First-principles data

Mn$_3$Ga$_2$Al$_2$ (C2/m)
functional: DFT-HSE06
remark: doubtful: it includes the strain energy of another functional's geometry
ΔE$_f$: 0.0 eV/atom

Pb$_3$Sn$_3$SeTe$_5$ (P2/m)
functional: HISS
computed band gap: 0.2 eV

Fe$_5$Pt$_2$PdNi$_2$(110) surface (Pmmm), 4.3 Å film
functional: HSE12s
remark: doubtful: the cells may be in different spin or electronic states, so their differences needn't come from the stated change
net magnetic moment μ: 2.0 μB per atom

Na$_2$MoCl$_4$F$_2$ (C2/m)
functional: TM
net magnetic moment μ: 0.2 μB per atom

BaIrPtS$_4$O$_2$ (C2)
functional: OFR2
remark: doubtful: it includes the strain energy of another functional's geometry
enthalpy of mixing ΔH$_{mix}$ from the P312 end members BaIrPtO$_6$ and BaIrPtS$_6$: -11.59 meV atom⁻¹

Mo$_5$WGe$_6$Si$_6$ (Amm2)
functional: DFT-PBEsol
density of states N(E) averaged over approximately E$_F$ ± 0.4 eV: 0.182 states/eV per atom
enthalpy of mixing ΔH$_{mix}$ from the Fmm2 end members WGeSi and MoGeSi: -0.878 meV atom⁻¹

ZrAuGa, (11-20) slab, about 9 Å thick, with Cu for the outermost Au
functional: HSEsol
vacuum work function: 4.2 eV

Pt$_4$SSe$_4$Te$_3$ (Cm), $\mathrm{S_{Pt}}^{×}$ center (next to 5 Se and 1 Te), 24-atom cell, from the pure elements
functional: DFT-r2SCAN
remark: doubtful: it includes the strain energy of another functional's geometry
ΔE$_f$: 2.3 eV

EuAl3B4O12 (R32), N substituting for O (site 2 of 3), 1 in 24
functional: DFT-PBEsol
density of states N(E) averaged over approximately E$_F$ ± 0.4 eV: 0.486 states/eV per atom
spin polarisation near the Fermi level: 78.47 %
total spin magnetic moment of the cell: 11 Bohr magnetons
largest atomic spin magnetic moment: 6.091 Bohr magnetons

Zr$_2$Nb$_3$Fe (R-3m), $\mathrm{Ta_{Nb}}$ center, 1 in 12
functional: DFT-r2SCAN
density of states N(E) averaged over approximately E$_F$ ± 0.4 eV: 0.843 states/eV per atom

AgInTe$_2$ (silver indium telluride) (Pna2$_1$)
functional: DFT-PBEsol
atomic volume: 33 Å3/atom
expt.: AgInTe2 (I-42d): volume 33.02 Å³/atom (diffraction)

NbTe4 (C2/c), Ge substituting for Nb, 1 in 6
functional: DFT-HSE06
remark: doubtful: it includes the strain energy of another functional's geometry
energy of substitution: 3.0 eV

ZrNbCo4 (F-43m), Ta substituting for Zr, 1 in 4
functional: DFT-PBEsol
density of states N(E) averaged over approximately E$_F$ ± 0.4 eV: 1.387 states/eV per atom
spin polarisation near the Fermi level: -7.81 %
total spin magnetic moment of the cell: 4.139 Bohr magnetons
largest atomic spin magnetic moment: 0.306 Bohr magnetons

RbVBr$_3$, (10-10) slab, about 13 Å thick, with Cs for the outermost Rb
functional: PBEsol+DMFT
computed band gap: 2.4 eV

BaZnGe, (11-20) slab, about 9 Å thick, with La for the outermost Ba
functional: DFT-PBEsol
average nearest-neighbor distance: 2.711 angstrom
out-of-plane distance between the outermost atoms: 6.489 angstrom
d$_{NN}$ between a substituted site and the rest of the film: 3.188 angstrom

Sc$_4$SbTeSeS (P2/m)
functional: DFT-r2SCAN
ΔE$_f$: -1.6 eV/atom

Ca$_2$HfZrSb$_4$ (P2/m), $\mathrm{Hf_{Zr}}^{×}$ center, 32-atom cell
functional: DFT-r2SCAN
mean radial shift ⟨Δr⟩ of the defect's first neighbours (negative if inward): -0.020 angstrom
largest host-atom relaxation distance: 0.021 angstrom

Li$_2$PtBr$_6$ (P-31m)
functional: rVV10
remark: doubtful
average electron effective mass: 1.68 mₑ

Sr2MgRh4As3 (C222), Ag substituting for Rh (site 2 of 3), 1 in 12
functional: MACE-MPA-0 (machine-learned potential)
energy of substitution: 1.2 eV

Sr2TiAlO6 (Fm-3m), Ba_Sr, on 1 of 8 sublattice sites
functional: DFT-HSE06
density of states N(E) averaged over approximately E$_F$ ± 0.4 eV: 0.368 states/eV per atom

SrCa3Ru2Ga2 (Cm)
functional: r²SCAN+D3(BJ)-ATM
computed band gap: 0.0 eV

Co$_5$Cu$_2$ (R-3m)
functional: MEAM (force field)
compression modulus: 194 GPa

Sc$_4$TiN$_5$(110) surface (I4/mmm), 6.6 Å film
functional: DFT-PBEsol
surface energy σ: 1.4 J m⁻²

MgAuZn$_2$ (I4/mmm), $\mathrm{Al_{Zn}}$ center, 1 in 16
functional: DFT-r2SCAN
energy of substitution: 0.3 eV